Simulation summary

Hf2ZrS4Se2 in C2/m | r²SCAN | reciprocal of the direction-averaged inverse hole effective mass: 0.715 mₑ
TaWO₄ (010) in Cmmm, film thickness 7.1 Å | PBE | calculated band gap Eg: 0.00 eV
Bi, (11-20) thin film, ≈12-Å-thick layer | PBEsol (remark: doubtful) | electronic DOS in a window of about ±0.2 eV centered on the Fermi energy: 0.134 states/eV per atom
ferroelectric LiTaO₃ (11-20) in R3c, film thickness 7.8 Å | PBE | ionization potential: 7.01 eV
MgAg (110) in Pm-3m, film thickness 9.1 Å | MACE-MPA-0 (machine-learned potential) | γ_surf: 0.78 J/m^2
Sc₂OSSe (11-20) in P6₃mc, film thickness 5.3 Å | SevenNet-0 (machine-learned potential) | γ_surf: 0.72 J/m^2
Si₂CGe (11-20) in P3m1, film thickness 5.1 Å | LDA (remark: doubtful: it includes the strain energy of another functional's geometry) | γ_surf: 0.83 J/m^2
ordered Ga₀.₂Al₀.₈As₀.₂Sb₀.₈ (010) in P1, film thickness 6.5 Å | HSE06@PBE | calculated minimum direct energy gap: 0.889 eV
In₃AlGa₂S₃Se₃, arsenic at the selenium position in a sheet, 1-in-9 replacement | PBEsol | lattice constant a: 6.485 Å | thickness d from the bottommost to the topmost atom: 5.278 Å | average distance from the dopant site to its 3 nearest neighbors: 2.612 Å | per-atom area change ΔA/A0: -1.375 %
orthorhombic MgSiN2 in Pna21, neutral Si-on-Mg antisite, 32-atom cell, from the pure elements | LAK (remark: doubtful: it includes the strain energy of another functional's geometry) | defect formation enthalpy ΔHf: 5.12 eV
WSiC₂ in P6₃mc, neutral silicon vacancy, 32 atoms per supercell | PBEsol | average outward displacement of the defect's nearest neighbors: 0.202 Å | largest atomic shift in the host crystal: 0.337 Å
Nb₂CN in R-3m | r2SCAN+SOC | electronic DOS in a window of about ±0.4 eV centered on the Fermi energy: 0.299 states/eV per atom
Ga2ScInO6 in P1 | r²SCAN | volume per atom: 12.0 Å³ per atom
KInS2 in R-3m | PBE | calculated minimum direct energy gap: 2.002 eV
W₂MoS₅Se in Cm, nanosheet, layer number N = 1 | r2SCAN+D3(BJ) (remark: doubtful) | ionization potential: 5.73 eV
Fe₃Co₂Ni (11-20) in P-3m1, film thickness 8.0 Å | PBEsol | electronic DOS in a window of about ±0.2 eV centered on the Fermi energy: 0.864 states/eV per atom | spin polarization near EF: -67.86 % | maximum spin magnetic moment on a single atom: 2.976 Bohr magnetons
half-Heusler GdPtBi | r²SCAN | maximum spin magnetic moment on a single atom: 7.040 Bohr magnetons [measured: ordered moment = 7.6 μB (half-Heusler (MgAgAs type), for Gd, 0 K, neutron powder diffraction)]
GeSi3 in R3m, (11-20) surface, 15.5 Å film, hydrogen-capped | r²SCAN | electron affinity: 3.62 eV
ZrTiSi4 in Amm2, (010) surface, 3.6 Å film | PBE | γ_surf: 1.93 J/m^2
MgY2NiAg in Cmmm | LDA | volume per atom: 20.7 Å³ per atom
LiGaS2 in Pmn21, (100) surface, 5.7 Å film | HSE06@PBE | ionization potential: 6.89 eV
ordered Si₂.₅Ge₁.₅C in Cm, neutral germanium vacancy (site 2 of 3), 30-site supercell, all Δμ = 0 relative to the elemental phases | r2SCAN+SOC (remark: doubtful: it includes the strain energy of another functional's geometry) | defect formation enthalpy ΔHf: 2.16 eV
Zn2SnSiN4 in Pc | PBEsol | heat of formation: -0.46 eV/atom
α-quartz GeO₂ in P3₂21, neutral germanium vacancy, 27 atoms per supercell | PBEsol+D3(BJ) | calculated widest band gap in the vicinity of the Fermi level: 1.585 eV | calculated E_LUMO − E_HOMO: 0.308 eV [measured: undoped GeO2 (hexagonal, quartz type, P3121): band gap = 6.6 eV]